Task: estimate the GGA-PBEsol result for orthorhombic In₃GaAs₄ in Pmm2, no. 25.
Answer: calculated band gap 0.0 eV
In experiments on In0.75Ga0.25As (alloy, F-43m), the band gap is 0.57 eV (12 K, band-to-band photoluminescence peak).

Task: estimate the GGA-PBE result for a sheet of ScAsSe2Te.
Answer: mean in-plane Young's modulus of the sheet 67.04 N/m

Task: estimate the GGA-PBE result for triclinic Li₂BiAsF₁₂ in P1̄, no. 2 (remark: without LO-TO splitting).
Answer: highest zone-center phonon 654 cm-1

Task: estimate the MACE-MPA-0 (machine-learned potential) result for cubic GeHfO₄ in F4̄3m, no. 216.
Answer: formation energy -2.6 eV/atom

Q: What does GGA-PBEsol give for a sheet of GeYSbSe4 (on the lattice of GeBiSbSe4)?
A: The calculated band gap is 1.2 eV.

Q: What does GFN1-xTB (tight binding) give for tetragonal Ti₄CN in I4̄m2, no. 119?
A: The volume is 12 Å³/atom.

Task: estimate the r2SCAN+rVV10 result for monoclinic PdN₆H₁₂O₄ in C2/m, no. 12 (biaxially strained by +1.2% in the (001) plane).
Answer: longest distance from H to its first shell of neighbours 1.018 Å and strain normal to the (001) plane -1.327 %

Q: What does r²SCAN give for β-K2CO3 in C2/c (+0.5% uniaxial strain along [010])?
A: The longest distance from O to its first shell of neighbours is 1.297 Å and the mean transverse strain is -0.189 %.

Q: What does PET-OMAD-S (machine-learned potential) give for Lu in P63/mmc (+1% biaxial strain in the (0001) plane)?
A: The energy relative to the unstrained cell is 1.816 meV/atom and the mean in-plane stress, positive in tension is 1.058 GPa.

Q: What does PBEsol+D3 give for trigonal GaBNP in P3m1, no. 156?
A: The density of states within about 0.2 eV of the Fermi level is 0.216 states/eV per atom.

Q: What does LDA+U give for a freestanding sheet of CoNiBr₄?
A: The electron affinity is 5.1 eV.

Task: estimate the HSE06@PBE result for InAlO3 in C2/m (at 4 GPa).
Answer: calculated band gap 4.2 eV